Computed values

At the r2SCAN level, TiP4O12 (Pbcn) shows a shear modulus of 20 GPa and a Young's modulus of 47 GPa.

At the r2SCAN level, ZrHf3Sr24O32 (Pm-3m) shows a net moment of 0.00 μB/atom.

According to r2SCAN+rVV10, C5H3O5N3 (Pna21) has a volume of 9.9 Å³/atom. In the lab, it shows a volume of 10.66 Å³/atom (298 K, diffraction).

At the r2SCAN level, the Co3Cr3Ta6C2(101) surface (Imm2) shows an adsorption energy of whole NH3 in r2SCAN of -1.40 eV.

At the r2SCAN level, HfMnB3 (Cmcm) (no spin) shows a density of 9.60 g/cm³, a cohesive energy of 6.24 eV/atom and a states at Fermi level of 0.536 per eV per atom.

According to r2SCAN+rVV10, ZnNa6O4 (P63mc) has a density of 3.15 g/cm³, an energy above competing phases of -11 meV/atom and a cohesive energy of 3.30 eV/atom.

At the G0W0 with spin-orbit coupling level, Pb5Bi2S8 (Cmcm) shows a calculated band gap of 0.54 eV.

At the HSE06 level, CuZn2InSe4 (I-42m) shows an energy of formation of -0.73 eV/atom.

At the PBEsol level, ScNb2Al4 (I4/mmm) shows an energy of formation of -0.39 eV/atom.

At the r2SCAN level, IrBa2O5 (Pnma) shows a density of 7.53 g/cm³, an energy above competing phases of -19 meV/atom and a cohesive energy of 5.24 eV/atom.

According to r2SCAN, against HSE06's band edges, H in an interstitial position (H_i) in GaZn2O2N (Cmc21) has a formation energy of interstitial H⁺ at the valence-band top of -0.84 eV.

At the r2SCAN level, Pd6ZrLa (P4/mmm) shows a volume of 17.2 Å³/atom.

According to r2SCAN+rVV10, Sn24CrGe7Te32 (R3m) has a volume of 30.9 Å³/atom.

According to r2SCAN+rVV10, Hg4Te3Se (P-43m) has an energy of formation of -0.17 eV/atom.

At the HSE06+D3 level, Rb2GeS3 (C2/m) shows a calculated least direct gap of 3.52 eV, a calculated band gap with spin-orbit coupling of 3.42 eV, a density of 3.24 g/cm³ and an energy above competing phases of -29 meV/atom.

According to r2SCAN, the AlZr5Sb3(0001) surface (P63/mcm) has a work function of 3.47 eV.

At the r2SCAN level, the Sn3Ca5O(112) surface (I4/mcm) shows a surface energy of 0.66 J/m2.

According to r2SCAN+rVV10, Mg2In6Sn (C2/m) has a bulk modulus of 47 GPa.

At the r2SCAN level, Fe4Zr3Si4 (Immm) (no spin) shows an energy of formation of -0.51 eV/atom.

According to r2SCAN+rVV10, AlMgSc3 (Cmcm) has a net moment of 0.20 μB/atom.

According to r2SCAN+U, Li4Mo3O8 (C2) has a free energy of adsorbed OH of -1.16 eV, an overpotential of oxygen evolution of 1.67 V, a free energy of the step from OH to O of 0.31 eV and a distance from 1.6 eV of the free energy of the step from OH to O of 1.29 eV.

At the the study of a defect (r2SCAN, against HSE06's band edges) level, Co in an interstitial position (Co_i) in HgCuAgSiSe4 (I-4) shows a defect's formation energy in mid-gap, under the growth that favours it of 1.17 eV and an interstitial's formation energy in mid-gap, from its element of 0.85 eV.

According to r2SCAN, the MgCu2-type Fe2Zr(331) surface has a work function of 3.60 eV.

At the the study of adsorption in HSE06+D4 (starting from r2SCAN's structures) level, the chalcopyrite AlAgTe2(110) surface shows an adsorption energy of CO by HSE06+D4 of -0.60 eV.